Calculated properties

SrCuSn (No. 194); r2SCAN meta-GGA; D(E) averaged from about 0.2 eV below to about 0.2 eV above EF: 0.805 states/eV per atom; Voigt–Reuss–Hill shear modulus: 19.97 GPa; modulus of elasticity (Hill average): 52.70 GPa; c11: 87.12 GPa; c12: 59.25 GPa; c13: 26.58 GPa
C26H26Br2N2Te3 (No. 2); DFT-LDA (remark: doubtful); direction-averaged hole mass mh (harmonic mean): 2.716 m0
HfZr3Mo2Si4 (No. 38), biaxially strained by -2% in the (001) plane; HSE06 hybrid DFT; average volume per atom: 16.4 A^3/atom
BeMg3S2Te2 (No. 160); DFT (PBEsol); electron effective mass m*: 0.24 m0
C14H18Br2I2N2 (No. 2); DFT (PBEsol); formation energy per atom: -0.15 eV/atom
ZnSe (No. 136); Stillinger-Weber (force field); average volume per atom: 25.2 A^3/atom; vs expt.: ZnSe (F-43m): volume = 22.76 Å³/atom (diffraction)
Co8RhIr (No. 156); r2SCAN meta-GGA; D(E) averaged from about 0.2 eV below to about 0.2 eV above EF: 0.775 states/eV per atom; DOS spin polarization near EF: -49.90 %; highest spin moment of any atom: 1.950 μ_B
SrCu2Se4 (No. 88), under biaxial strain of +3.6% in the (001) plane, other dimensions fixed; optPBE-vdW; total energy per atom referenced to zero strain: 15.52 meV/atom; ⟨σ∥⟩ (tension positive): 2.518 GPa
Ta3WCo8 (No. 160), ferromagnetic order; optB86b-vdW; net spin moment: 0.06 Bohr magnetons per atom
SrPdSn2 (No. 62); r2SCAN meta-GGA; ρ: 7.129 g/cc; mean nearest-neighbour distance: 2.865 Å; lattice constant a: 8.679 Å; b: 7.470 Å; lattice parameter c: 6.200 Å; mean distance d_avg of the 17 nearest atoms from the Sr site: 3.640 Å
SnSTe (P3m1); MS-PBEl; D(E) averaged from about 0.2 eV below to about 0.2 eV above EF: 0.275 states/eV per atom
MnSbS2Br (No. 12), biaxially strained by -1% in the (001) plane; r2SCAN meta-GGA; average volume per atom: 23.3 A^3/atom; vs expt.: unstrained MnSbS2Br (C2/m): volume = 23.38 Å³/atom (diffraction)
Ag2GaBiGeO6 (No. 5); r2SCAN meta-GGA; formation energy per atom: -1.20 eV/atom
Mg5SSe4 (No. 71); DFT (PBEsol); bulk elastic modulus: 68 GPa
BaAu2SiSe4 (I222); optB88-vdW; formation energy per atom: -0.74 eV/atom
ZrCo3 (No. 221); DFT (PBEsol); lattice constant a: 3.685 Å; ρ: 8.893 g/cc; mean nearest-neighbour distance: 2.606 Å
PdNi2In (No. 119); optB86b-vdW+SOC; calculated energy band gap: 0.00 eV
C4H12I4N2 (No. 2), pressure: 3 GPa; rVV10; average volume per atom: 12.5 A^3/atom; vs expt.: C4H12I4N2 (P-1) at ambient pressure: volume = 14.31 Å³/atom (85 K, diffraction)
ScPtNiCu (No. 47); WC; D(E) averaged from about 0.2 eV below to about 0.2 eV above EF: 0.241 states/eV per atom; ⟨vF⟩: 3.707 10⁵ m/s
GeBi2Sb2Se7 (P3m1); rev-vdW-DF2; average volume per atom: 27.0 A^3/atom
CaMnAl6 (No. 123); HSE06 hybrid DFT (remark: doubtful); formation energy per atom: -0.09 eV/atom
Ti2ZrMoS8 (No. 10), -1.5% uniaxial strain parallel to [100]; rVV10; net spin moment: 0.06 Bohr magnetons per atom
HfNbCrN3 (No. 12); DFT (PBEsol) (remark: not the ground state); D(E) averaged from about 0.4 eV below to about 0.4 eV above EF: 0.434 states/eV per atom; DOS spin polarization near EF: 3.47 %; highest Γ-point phonon frequency of the simulation cell: 679.5 cm^-1; highest spin moment of any atom: 2.056 μ_B; energy relative to the ordered Imm2 structure: -8.062 meV/atom
TaMnIrNi (No. 47); DFT (PBEsol); net spin moment: 0.45 Bohr magnetons per atom